Simulation summary

[DFT (r2SCAN)] SnSi3C4 (Amm2), ε_[100] = -1.6%, uniaxial: cell volume per atom = 11.6 Å^3/atom
[DFT (PBEsol)] beta-tin difluoride: calculated band gap = 3.10 eV
[DFT (PBE)] magnesium germanium nitride (Ima2) (remark: doubtful: the gap is so narrow that the bands may be crossed or inverted): calculated direct band gap = 0.121 eV [lab value: MgGeN2 (Pna21): band gap = 4.28 eV (film, optical transmittance)]
[DFT (PBEsol)] Sb3AsSe3 (R3m), using the Tl3AsSe3 cell parameters: minimum optical phonon frequency ω_min at the Γ point (imaginary modes negative) = 37.85 1/cm
[DFT (PBEsol)] Pb2HfTiO6 (P4mm): density = 9.171 g/cm^3, mean distance to the closest neighbouring atom = 2.042 Å, cell length a = 5.632 Å, lattice constant c = 4.205 Å, closest interatomic contact involving lead = 2.530 Å
[DFT (PBE)] LiNbWO6 (R3): ΔEf = -2.37 eV per atom
[DFT (PBE)] Ga3AlNAs3 (Cm): average of the 4 shortest interatomic distances from the N site = 2.091 Å
[HSE06@PBE] LiLaW2O8 (I-4): calculated band gap = 5.93 eV
[DFT (PBEsol)] Mn3Fe3O8 (R-3m) (remark: not the ground state): net magnetization = 1.79 μB per atom
[TPSS] HfTa2N3 (P-3m1): density of states within about 0.2 eV of the Fermi energy = 0.363 states/eV per atom
[DFT (PBE)] Hf4ZrN5 (R-3m) (remark: doubtful: it includes the strain energy of another functional's geometry): ΔEf = -1.91 eV per atom
[PBE+U] lead ferrotantalate (P4/mmm) (remark: not the ground state): maximum site-projected spin moment = 4.180 Bohr magnetons [lab value: Pb2FeTaO6 (alloy, R3m): ordered moment = 3.08 μB (for Fe, 10 K, neutron powder diffraction)]
[PET-MAD-S 1.6 (machine-learned potential)] HgPbSe2 (P4/mmm), using the HgPbS2 cell parameters: minimum optical phonon frequency ω_min at the Γ point (imaginary modes negative) = 27.46 1/cm
[DFT (r2SCAN)] bismuth sulphide, 2D slab (remark: doubtful: it includes the strain energy of another functional's geometry): ΔEf = -0.41 eV per atom
[DFT (PBEsol)] CsNa3S2 (C2/m): density = 2.595 g/cm^3, mean distance to the closest neighbouring atom = 2.845 Å, cell length a = 16.50 Å, b lattice parameter = 4.507 Å, lattice constant c = 10.31 Å, β (conventional cell) = 117.4 degrees
[SCAN] SiPb (I-4m2): density of states within about 0.2 eV of the Fermi energy = 0.430 states/eV per atom, avg. Fermi velocity vF = 12.76 10⁵ m/s
[GLLB-SC] In2AlP3 (P3m1), uniaxial [0001] strain of +1.6%, laterally clamped: hole effective mass (harmonic mean over directions) = 0.247 m0
[DFT (PBEsol)] TaNb3C2N2 (Pmm2), -2.25% biaxial strain in the (100) plane, other dimensions held (remark: doubtful: the k-mesh, or the interpolation on it, may be too coarse): density of states within about 0.2 eV of the Fermi energy = 0.429 states/eV per atom
[DFT (PBEsol)] Sc3Ga2AlN6 (Cm), +0.8% biaxial strain in the (100) plane: hole effective mass (harmonic mean over directions) = 0.784 m0
[DFT (PBE)] TaNbC2 (P4/mmm) (remark: without LO-TO splitting): highest-frequency Γ mode without LO–TO splitting = 593 1/cm
[DFT (PBE)] epsilon-cobalt monosilicide, +1.5% equibiaxial strain in (111), other strain components zero: minimum optical phonon frequency ω_min at the Γ point (imaginary modes negative) = 168.8 1/cm
[DFT (PBE)] B82 Ni2In, pressure: 16 GPa (remark: doubtful: the average over energy may be far from the value at the Fermi level itself, and can even change the other way): density of states within about 0.2 eV of the Fermi energy = 0.588 states/eV per atom
[Tersoff (force field)] diamond cubic Si (Fd-3m): cell volume per atom = 20.0 Å^3/atom [lab value: volume = 20.02 Å³/atom (diffraction)]
[DFT (r2SCAN)] T′-Pr2CuO4 (I4/mmm), +2.4% biaxial strain in the (001) plane, other dimensions held: net magnetization = 0.50 μB per atom